Simulation summary

* Co2PtNiAl2 [P4mm]: DFT-r2SCAN a-axis lattice constant 2.803 Å, cell parameter along the c axis 9.191 Å, density 9.786 g cm⁻³, mean NN distance 2.464 Å
* HgO2 [Pa-3], at a pressure of 5 GPa: DFT-r2SCAN a-axis lattice constant 5.408 Å, density 9.767 g cm⁻³, mean NN distance 1.759 Å, minimum first-shell coordination distance d_min of O 1.460 Å, longest O–X distance (X = first-shell neighbor) 1.460 Å, volume strain εV -4.303 %
* ZrTiN2 [Pmma]: DFT-r2SCAN a-axis lattice constant 5.333 Å, unit-cell parameter b 3.072 Å, cell parameter along the c axis 5.318 Å, density 6.371 g cm⁻³, mean NN distance 2.213 Å
* Nb2Ti2GeSi [P4mm]: DFT-r2SCAN a-axis lattice constant 3.626 Å, cell parameter along the c axis 7.312 Å, density 6.602 g cm⁻³, mean NN distance 2.624 Å
* BaScGeF [P4/nmm], +2% biaxial strain in the (110) plane: DFT-r2SCAN a-axis lattice constant 4.688 Å, cell parameter along the c axis 9.486 Å, density 4.366 g cm⁻³, mean NN distance 2.718 Å, minimum first-shell coordination distance d_min of F 2.707 Å, longest F–X distance (X = first-shell neighbor) 2.707 Å
* InGa3AlN5 [R3m]: DFT-HSE06 a-axis lattice constant 3.226 Å, cell parameter along the c axis 39.80 Å, density 5.847 g cm⁻³, mean NN distance 1.943 Å, minimum first-shell coordination distance d_min of Ga 1.919 Å, longest Ga–X distance (X = first-shell neighbor) 1.972 Å
* CaLa2Ga3 [P4/mmm], +1.2% strain applied along the [001] axis: DFT-r2SCAN a-axis lattice constant 3.693 Å, cell parameter along the c axis 11.47 Å, density 5.594 g cm⁻³, mean NN distance 3.216 Å, minimum first-shell coordination distance d_min of Ca 3.152 Å, longest Ca–X distance (X = first-shell neighbor) 3.152 Å
* PbI2 [Cmc21]: r²SCAN+rVV10 a-axis lattice constant 4.562 Å, unit-cell parameter b 7.895 Å, cell parameter along the c axis 14.13 Å, density 6.016 g cm⁻³, mean NN distance 3.235 Å, average distance between I and its 3 nearest neighbours 3.236 Å; vs experiment: PbI2 (hexagonal, layered, P-3m1): density 6.2 g/cm³
* AgHg2GaS4 [I-42m]: DFT-r2SCAN a-axis lattice constant 5.841 Å, cell parameter along the c axis 11.13 Å, density 6.186 g cm⁻³, mean NN distance 2.392 Å
* MoSi2-type Ti2Pd [I4/mmm]: DFT-PBEsol a-axis lattice constant 3.084 Å, cell parameter along the c axis 9.788 Å, density 7.213 g cm⁻³, mean NN distance 2.709 Å; vs experiment: a = 3.09, c = 10.054 Å (X-ray powder diffraction)
* Hf4CN3 [P4/mmm]: DFT-r2SCAN a-axis lattice constant 3.221 Å, cell parameter along the c axis 9.110 Å, density 13.49 g cm⁻³, mean NN distance 2.253 Å
* Co3N [P6322]: DFT-r2SCAN a-axis lattice constant 4.534 Å, cell parameter along the c axis 4.276 Å, density 8.324 g cm⁻³, mean NN distance 1.868 Å, minimum first-shell coordination distance d_min of Co 1.868 Å, longest Co–X distance (X = first-shell neighbor) 1.868 Å; vs experiment: Co3N (hexagonal close-packed): density 7.92 g/cm³
* Li2CdSnS4 [I-42m], (001) biaxial strain, ε = +1.5%: DFT-r2SCAN a-axis lattice constant 5.748 Å, cell parameter along the c axis 11.08 Å, density 3.386 g cm⁻³, mean NN distance 2.437 Å, minimum first-shell coordination distance d_min of Li 2.431 Å, longest Li–X distance (X = first-shell neighbor) 2.431 Å
* 2H delafossite AgAlO2, (11-20) biaxial strain, ε = -1.5%: DFT-r2SCAN a-axis lattice constant 2.853 Å, cell parameter along the c axis 12.08 Å, density 6.434 g cm⁻³, mean NN distance 1.936 Å, minimum first-shell coordination distance d_min of Al 1.889 Å, longest Al–X distance (X = first-shell neighbor) 1.914 Å; vs experiment: unstrained AgAlO2 (2H, P63/mmc): a = 2.896, c = 12.219 Å (single crystal, X-ray diffraction)
* Pt2Au3 [R-3m], (0001) biaxial strain, ε = -1%: DFT-r2SCAN a-axis lattice constant 2.812 Å, cell parameter along the c axis 35.87 Å, density 19.90 g cm⁻³, mean NN distance 2.812 Å, minimum first-shell coordination distance d_min of Au 2.812 Å, longest Au–X distance (X = first-shell neighbor) 2.943 Å
* SnGe5 [P63mc]: DFT-r2SCAN a-axis lattice constant 4.108 Å, cell parameter along the c axis 20.38 Å, density 5.373 g cm⁻³, mean NN distance 2.494 Å
* MgLa2TiO6 [C2/m]: DFT-HSE06 a-axis lattice constant 9.607 Å, unit-cell parameter b 5.522 Å, cell parameter along the c axis 5.575 Å, density 6.137 g cm⁻³, mean NN distance 2.042 Å, lattice angle β of the conventional cell 125.3 degrees
* YHf2Rh3 [P4/mmm]: DFT-r2SCAN a-axis lattice constant 3.243 Å, cell parameter along the c axis 10.44 Å, density 11.41 g cm⁻³, mean NN distance 2.802 Å
* SrCuH3 [Cmc21]: DFT-r2SCAN a-axis lattice constant 4.942 Å, unit-cell parameter b 11.01 Å, cell parameter along the c axis 4.536 Å, density 4.149 g cm⁻³, mean NN distance 1.796 Å, minimum first-shell coordination distance d_min of H 1.612 Å
* ZnCd2C3N6 [C2/m], -1% biaxial strain in the (010) plane: DFT-r2SCAN a-axis lattice constant 5.907 Å, unit-cell parameter b 10.46 Å, cell parameter along the c axis 5.122 Å, density 4.664 g cm⁻³, mean NN distance 1.491 Å, minimum first-shell coordination distance d_min of Cd 2.340 Å
* NaMgBN2 [I-4m2]: DFT-r2SCAN a-axis lattice constant 4.081 Å, cell parameter along the c axis 8.853 Å, density 1.940 g cm⁻³, mean NN distance 1.692 Å, minimum first-shell coordination distance d_min of B 1.340 Å, longest B–X distance (X = first-shell neighbor) 1.340 Å
* GaAl3N4 [P3m1]: DFT-r2SCAN a-axis lattice constant 3.125 Å, cell parameter along the c axis 10.07 Å, density 4.028 g cm⁻³, mean NN distance 1.899 Å
* CdZn3S2Te2 [R3m]: DFT-r2SCAN a-axis lattice constant 4.131 Å, cell parameter along the c axis 41.14 Å, density 5.146 g cm⁻³, mean NN distance 2.466 Å
* BeCN2 [I-4m2], (001) biaxial strain, ε = +1.5%: DFT-r2SCAN a-axis lattice constant 3.016 Å, cell parameter along the c axis 8.542 Å, density 2.096 g cm⁻³, mean NN distance 1.359 Å, minimum first-shell coordination distance d_min of N 1.224 Å, longest N–X distance (X = first-shell neighbor) 1.224 Å
* beta-PbO2: DFT-r2SCAN a-axis lattice constant 4.987 Å, cell parameter along the c axis 3.403 Å, density 9.389 g cm⁻³, mean NN distance 2.167 Å, average distance between Pb and its 6 nearest neighbours 2.174 Å; vs experiment: a = 4.941, c = 3.374 Å (plattnerite), density 9.375 g/cm³ (plattnerite, given as specific gravity)
* δ-AuSn: DFT-r2SCAN a-axis lattice constant 4.354 Å, cell parameter along the c axis 5.601 Å, density 11.40 g cm⁻³, mean NN distance 2.839 Å, average distance between Au and its 8 nearest neighbours 2.858 Å; vs experiment: a = 4.322, c = 5.523 Å (hP4), density 11.6 g/cm³ (NiAs type)
* Ta2NiAl3 [P63/mmc]: DFT-r2SCAN a-axis lattice constant 5.087 Å, cell parameter along the c axis 7.807 Å, density 9.520 g cm⁻³, mean NN distance 2.578 Å
* Ti4Ga2CN [P-3m1]: DFT-r2SCAN a-axis lattice constant 3.039 Å, cell parameter along the c axis 13.26 Å, density 5.590 g cm⁻³, mean NN distance 2.265 Å
* CdSe [Fm-3m]: DFT-r2SCAN a-axis lattice constant 5.691 Å, density 6.896 g cm⁻³, mean NN distance 2.846 Å, minimum first-shell coordination distance d_min of Se 2.846 Å, longest Se–X distance (X = first-shell neighbor) 2.846 Å; vs experiment: CdSe (P63mc): density 5.74 g/cm³ (300 K)
* MgBeZn4Se6 [P3m1]: DFT-r2SCAN a-axis lattice constant 3.979 Å, cell parameter along the c axis 19.59 Å, density 4.752 g cm⁻³, mean NN distance 2.407 Å
* ZrTiSe2Te2 [P3m1], -0.5% strain applied along the [11-20] axis: r²SCAN+D3(BJ) a-axis lattice constant 3.772 Å, cell parameter along the c axis 12.90 Å, density 5.785 g cm⁻³, mean NN distance 2.686 Å, minimum first-shell coordination distance d_min of Te 2.803 Å, longest Te–X distance (X = first-shell neighbor) 2.894 Å
* Sn3SeS5 [R3], -1.5% strain applied along the [11-20] axis: r²SCAN+D3(BJ) a-axis lattice constant 6.379 Å, cell parameter along the c axis 18.12 Å, density 4.690 g cm⁻³, mean NN distance 2.565 Å, minimum first-shell coordination distance d_min of Sn 2.549 Å, longest Sn–X distance (X = first-shell neighbor) 2.684 Å